Calculated properties

hexagonal HgO, Se$_\text{Hg}$, substituted fraction x = 1/12
functional: hybrid DFT (HSE06)
remark: doubtful
calculated largest E$_{g}$ near the Fermi energy: 1.160 eV
expt.: undoped HgO (Pnma): band gap = 1.9 eV (powder)

TaNbCo$_{5}$Ni (P4/mmm, No. 123), neutral V$_\text{Ni}$, 32 atoms per supercell
functional: PBEsol+DMFT
maximum dynamically screened moment of a d shell in the paramagnetic state: 0.258 μB
maximum equal-time d-shell moment: 1.728 μB

Hf$_{3}$ZrS$_{8}$, Se$_\text{S}$ (next to 2 Hf and 1 Zr) in a sheet, substituted fraction x = 1/24
functional: mTASK
calculated largest E$_{g}$ near the Fermi energy: 2.181 eV
calculated energy gap between occupied and unoccupied states: 2.181 eV

CsRbBi2S4 (C2), (100) surface, 19.6 Å film
functional: hybrid DFT (HSE06)
calculated energy band gap: 2.54 eV